Task: estimate the r2SCAN+U result for RuTi2O6 (P-421m, #113).
Answer: K_0 245 GPa

Task: estimate the r2SCAN meta-GGA result for BiTlKF6 (Pc, #7).
Answer: K_0 33 GPa

Task: estimate the r2SCAN meta-GGA result for PrH3 (Pmmn, #59).
Answer: K_0 78 GPa

Task: estimate the r2SCAN meta-GGA result for K3NaSeSCO3 (P1, #1).
Answer: K_0 20 GPa

Task: estimate the r2SCAN+U result for CuFe2O4 (C2/m).
Answer: K_0 133 GPa

Task: estimate the r2SCAN meta-GGA result for FeCaAs2 (P21/m, #11).
Answer: K_0 60 GPa

Task: estimate the r2SCAN meta-GGA result for Mo3FeS8 (Pm, #6).
Answer: K_0 37 GPa

Task: estimate the r2SCAN+U result for Fe4MgO5 (P-1, #2).
Answer: K_0 170 GPa
Measurements on Mg0.2Fe0.8O (alloy, NaCl-type cubic, Fm-3m) find a bulk modulus of 148 GPa (300 K, hydrostatic static compression).

Q: What does r2SCAN meta-GGA give for Bi2MnMgCs (P42/mmc, #131)?
A: The K_0 is 20 GPa.

Q: What does r2SCAN meta-GGA give for Al2Cu7MnSi2 (P2/c, #13)?
A: The K_0 is 129 GPa.

Q: What does r2SCAN+rVV10 give for AgSbSe (Pbca, #61)?
A: The K_0 is 40 GPa.

Task: estimate the r2SCAN+rVV10 result for Cr2PtRb2Te4 (Fmmm, #69).
Answer: K_0 20 GPa

Q: What does r2SCAN+rVV10 give for GdBrCl (R3m)?
A: The K_0 is 26 GPa.

Q: What does r2SCAN meta-GGA give for BiNbO4 (P3)?
A: The K_0 is 16 GPa.

Q: What does r2SCAN meta-GGA give for Ni3CoMn3Mg (R-3m, #166)?
A: The K_0 is 153 GPa.

Task: estimate the r2SCAN meta-GGA result for FeSi-type BeAu.
Answer: K_0 160 GPa

Q: What does r2SCAN+U give for FeSiP3O11 (R-3c, #167)?
A: The K_0 is 53 GPa.

Task: estimate the r2SCAN meta-GGA result for MnCr3V (Cmmm, #65).
Answer: K_0 104 GPa

Q: What does r2SCAN meta-GGA give for SnGa2ZnN4 (Pna21, #33)?
A: The K_0 is 174 GPa.

Q: What does r2SCAN meta-GGA give for CaCu5-type Fe5Gd?
A: The K_0 is 117 GPa.

Task: estimate the r2SCAN meta-GGA result for Pd2Mn3 (Immm, #71).
Answer: K_0 123 GPa

Q: What does r2SCAN+rVV10 give for Bi2SnHg (R-3m, #166)?
A: The K_0 is 55 GPa.

Task: estimate the r2SCAN meta-GGA result for Al2PtFe (Fm-3m, #225).
Answer: K_0 156 GPa

Task: estimate the r2SCAN meta-GGA result for Fe7Mo2Ta4 (R-3m, #166).
Answer: K_0 197 GPa